First-principles data

## ordered SnSe0.5S1.5, neutral sulfur antisite on the tin site (S_Sn) (next to 4 S and 2 Se) in a sheet, 36 atoms/cell
DFT (PBE) results
z_max − z_min of the atomic positions: 3.277 angstrom
avg. 1NN radial relaxation around the defect (+ outward, − inward): -0.116 angstrom
maximum atomic displacement in the host lattice: 0.125 angstrom

## rock-salt titanium nitride in Fm-3m
DFT (PBE) results
E_f: -1.8 eV atom⁻¹
experimental value: formation enthalpy = -336 kJ/mol, or -1.74 eV/atom (NaCl type, 298 K)

## monoclinic magnesium metavanadate (MgV2O6) in C2/m
DFT-LDA results
unit cell dimension a: 9.149 angstrom
unit cell dimension b: 3.460 angstrom
c-axis lattice parameter: 6.542 angstrom
density ρ: 3.910 g cm⁻³
⟨dNN⟩: 1.744 angstrom
conventional-cell β: 114.3 °
experimental value: a = 9.28, b = 3.501, c = 6.731 Å (powder, X-ray diffraction, on the paper's own axes)

## cubic SrTiO3 in Pm-3m
PBE+U results
calculated largest energy gap near the Fermi level: 2.344 eV
calculated energy of the lowest unoccupied state relative to the highest occupied state: 2.344 eV
experimental value: band gap = 3.1 eV (powder, diffuse reflectance)

## monoclinic MoNbS4 in C2/m, two-dimensional (2D) nanosheet, 2 monolayers
r2SCAN+rVV10 results
cleaving energy: 0.4 J/m²

## tetragonal ordered Ge0.5Si0.5O2 in P-421m
DFT (PBE) results
unit cell dimension a: 4.364 angstrom
c-axis lattice parameter: 5.624 angstrom

## NaCl-type sodium hydride
DFT (PBEsol) results
arithmetic mean of the Voigt and Reuss shear moduli: 20.39 GPa
polycrystalline Young's modulus (Hill): 47.72 GPa
elastic constant C11: 47.68 GPa
elastic constant C12: 12.31 GPa
elastic constant C44: 22.43 GPa
Poisson's ratio from the Hill-averaged bulk and shear moduli: 0.170

## orthorhombic CuNiCo(010) surface in Imm2, film thickness 3.6 Å
DFT (PBE) results
⟨dNN⟩: 2.418 angstrom
z_max − z_min of the slab's atomic positions: 2.117 angstrom
shortest interatomic distance d_min: 2.380 angstrom